Q: What does rVV10 give for AgInSnO4 (space group I-4)?
A: The volume is 18.7 Å³/atom.

Task: estimate the PBEsol result for SrZnInAl2 (space group Imm2).
Answer: lowest optical phonon at the zone centre (negative if imaginary) 86.92 cm⁻¹, electron-phonon coupling constant λ 0.223 and electrons' mean free path at 300 K 19.55 nm

Task: estimate the PBEsol result for BaAs (space group P-62m).
Answer: lowest optical phonon at the zone centre (negative if imaginary) 60.71 cm⁻¹, mean lattice thermal conductivity at 300 K 1.704 W/(m K), lattice thermal conductivity across the c axis at 300 K 1.778 W/(m K), lattice thermal conductivity along the c axis at 300 K 1.557 W/(m K) and mean lattice thermal conductivity at 300 K with a single isotope of each element 1.707 W/(m K)

Task: estimate the PBEsol result for Li2TiF6 (space group P-31m) (+1.12% shear strain between [0001] and [1-100]) (remark: without LO-TO splitting).
Answer: top optical phonon 592 cm-1

Q: What does r²SCANh give for GeSi2 (space group P-3m1) (-0.5% biaxial strain in the (0001) plane)?
A: The calculated band gap is 1.14 eV.

Q: What does AM05 give for Co3Al (space group Fm-3m)?
A: The net moment is 0.97 μB/atom.

Q: What does r²SCAN+D3(BJ) give for Cu2CaCl4 (space group P-42m)?
A: The volume is 24.1 Å³/atom.

Task: estimate the rVV10 result for ordered GeI1.25Br0.75 (space group Cm).
Answer: bulk modulus 19 GPa

Q: What does PBEsol+U give for SrNiF6 (space group R-3) (remark: without LO-TO splitting)?
A: The top optical phonon is 633 cm-1.

Q: What does DD-PBE0 give for alpha-quartz SiO2 (space group P3221)?
A: The calculated smallest direct gap is 10.35 eV.
Experiment gives SiO2 (P42/mnm) an optical gap of 8.75 eV (single crystal, 290 K, optical absorption threshold).

Task: estimate the PBEsol+SOC result for CoNiAg4 (space group P4/mmm).
Answer: density of states within about 0.2 eV of the Fermi level 0.978 states/eV per atom, largest spin moment on one atom 1.791 μB and largest orbital moment on one atom, in size 0.151 μB

Q: What does OFR2 give for TiNb2WP4 (space group Pmm2)?
A: The energy of formation is -0.92 eV/atom.